Calculated properties

compound & symmetry & system & measured & method & remark & result \\
\hline
TaSiC2 & R3m & - & - & PBEsol & - & density 7.950 g/cm³; mean distance to the nearest neighbour 1.956 Å; lattice constant a 3.190 Å; mean distance from the Ta site to its 4 nearest neighbours 2.072 Å \\
ordered Hf$_{0.75}$Zr$_{0.25}$O$_2$ & Amm2 & - & - & HSEsol & - & computed band gap 5.94 eV \\
ordered MnS$_{0.5}$Se$_{0.5}$ & R-3m & (0001)-plane biaxial strain: +3% & - & PBEsol & - & strain normal to the (0001) plane -2.769 % \\
Cd1 O4 S1 & Cmcm & - & - & HSE06@PBE & - & computed smallest direct gap 5.556 eV \\
Ir1 Pd3 Si4 & Pm & - & - & optB86b-vdW & - & volume 14.8 Å³ per atom \\
HgZnS2 & P63mc & +1.6% uniaxial strain along [11-20] & - & HSE06@PBE & - & computed smallest direct gap 1.337 eV \\
Mo2 Se8 Ta1 W1 & Pmm2 & (010)-plane biaxial strain: +1% & - & PBE & doubtful & density of states within about 0.4 eV of the Fermi level 0.264 states/eV per atom \\
Ni1 Si4 Ti1 Zr2 & Pm & - & - & MACE-MPA-0 (machine-learned potential) & - & shear modulus (Hill average) 38.13 GPa; Young's modulus (Hill average) 104.1 GPa; Poisson's ratio (Hill average) 0.365; longitudinal speed of sound in a polycrystal 5.762 km/s; transverse speed of sound in a polycrystal 2.656 km/s; elastic Debye temperature 358.0 K \\
Na2CuInP2 & P-4m2 & - & - & PBE & - & volume 20.3 Å³ per atom \\
Al2 Mg1 O6 Zr1 & R32 & - & - & rigid-ion Morse (force field) & - & volume 9.5 Å³ per atom \\
ordered Mg$_{0.75}$Zn$_{0.25}$O & Cmmm & - & - & GW (G0W0 from PBE) & - & computed band gap 5.61 eV \\
Sb2Te3 & R-3m & - & highest zone-centre phonon = 165 cm⁻¹ (rhombohedral, Raman spectroscopy) & PBE+D3(BJ) & without LO-TO splitting & highest zone-center phonon frequency 167 cm⁻¹ \\
Al1 O4 Ta1 & P-4m2 & at a pressure of 1.5 GPa & - & HSE06@PBE & - & computed smallest direct gap 5.064 eV \\
In1 S1 & - & atomically thin sheet, uniaxially strained in-plane by +0.75%, normal to a shortest lattice vector & - & r2SCAN & - & ionization potential 6.60 eV \\
Ge1 O6 Si2 & C2 & (010)-plane biaxial strain: +3.6% & - & PET-OMAD-S (machine-learned potential) & - & volume 14.0 Å³ per atom \\
ordered Ba$_{0.5}$Sr$_{0.5}$TiO$_3$ & Cm & ε$_{biax}$ = +2% in the (001) plane, all other strains zero & Ba0.5Sr0.5TiO3 (alloy, Pm-3m): optical gap = 3.05 eV (film, spin-coated at 5500 rpm on Si(100), annealed 850 C, reflectance Tauc plot) & HSE06 & - & computed band gap 3.72 eV \\